rev-vdW-DF2 run on graphite (C) [P6₃/mmc], point defect B_C (site 1 of 2), 1 out of 36 finished: computed HOMO-LUMO energy gap ΔEHL = 0.000 eV
PBE run on trigonal Al₃AsSb₂ [P3m1], (11-20) face, t_film = 8.5 Å finished: EA = 4.01 eV
PBE run on orthorhombic AsCr, (010) face, t_film = 3.6 Å finished: magnetic moment = 1.33 μB per atom
SevenNet-0 (machine-learned potential) run on triclinic Hf₃NbO₁₂Sr₄ [P-1] finished: volume per atom = 13.8 A^3/atom
LDA run on trigonal AsB₄N₂P [P3m1] finished: electronic DOS in a window of about ±0.2 eV centered on the Fermi energy = 0.057 states/eV per atom
HSE06@PBE run on TeZn, (10-10) surface slab, thickness ≈ 11 Å, O substituted for the outermost Te finished: EA = 4.39 eV
AM05 run on PdCrSb2, (10-10) film, about 7 Å thick, with Si for the outermost Sb finished: work function φ = 4.29 eV
AM05 run on cubic Cs₂H₆KSc [Fm-3m] (remark: doubtful: it includes the strain energy of another functional's geometry) finished: heat of formation = -0.25 eV per atom
MACE-MPA-0 (machine-learned potential) run on tetragonal C₂TiZr [P4/mmm], point defect Zr_Ti⁰, relative to the pure elements, supercell of 32 atoms finished: ΔEf = -0.26 eV
r²SCAN+D3(BJ) run on rhombohedral CsF₆Sb [R-3], (11-20) face, t_film = 7.6 Å (remark: doubtful: it includes the strain energy of another functional's geometry) finished: E_surf = 0.17 J/m²
PBE run on trigonal Au₃Li₂Rb [P-3m1] (remark: doubtful: the cell and its end members may not have kept one structure) finished: alloy formation enthalpy from the Pm-3m parent compounds RbAu and LiAu = 77.33 meV atom⁻¹
HSEsol run on GeSc2SeTe3 [Imm2], (010) surface, 5.7 Å film finished: EA = 3.91 eV
PBEsol0 run on NiSb2O4 [P42/mbc], neutral Ni vacancy, 28-atom cell (remark: not the ground state) finished: computed max. energy gap near EF = 2.292 eV, computed HOMO-LUMO energy gap ΔEHL = 2.292 eV, total spin moment per cell = 4 μ_B, maximum site-projected spin moment = 1.693 μ_B
PBEsol run on KHg2 [Imma], neutral K vacancy, 24-atom cell, K-rich finished: ΔEf = 1.29 eV
PBE run on orthorhombic Ge₂N₂O [Cmc2₁], (010) face, t_film = 11.7 Å finished: computed VBM–CBM gap = 1.64 eV
EAM (force field) run on monoclinic Co₃Ni₃Pt₂ [C2/m] finished: polycrystalline shear wave velocity = 2.182 km s⁻¹, Debye temperature ΘD from the average sound velocity = 322.1 K
MACE-MPA-0 (machine-learned potential) run on trigonal MoSSe₃Ta [P3m1], point defect As_Se (site 2 of 3), 1 out of 12 (remark: doubtful: it includes the strain energy of another functional's geometry) finished: energy of substitution = 1.51 eV
PBEsol run on NiSi₂, (111) surface slab, thickness ≈ 12 Å, V substituted for the outermost Si finished: magnetic moment = 0.25 μB per atom
r²SCAN+rVV10 run on ZrNCl [R-3m], sheet, 2 layers finished: cleaving energy = 0.25 J/m²
rev-vdW-DF2 run on trigonal Ge₂SbScSe₅ [P3m1], nanosheet, layer number N = 1 (remark: doubtful) finished: EA = 4.34 eV
PBE run on In2Ga3ScN6 [Pm] finished: electron band mass = 0.13 m0
vdW-DF run on rhombohedral AgAl₂Cu [R3m], (11-20) face, t_film = 8.6 Å (remark: doubtful: it includes the strain energy of another functional's geometry) finished: E_surf = 0.95 J/m²
LDA run on Ti3Sb [Pm-3n] finished: electronic DOS in a window of about ±0.4 eV centered on the Fermi energy = 1.537 states/eV per atom
rev-vdW-DF2 run on hexagonal S₂W [P6₃/mmc], nanosheet, layer number N = 1 finished: computed minimum direct band gap = 1.897 eV; vs experiment: bulk S2W (P63/mmc): smallest direct gap 1.97 eV (spectroscopic ellipsometry)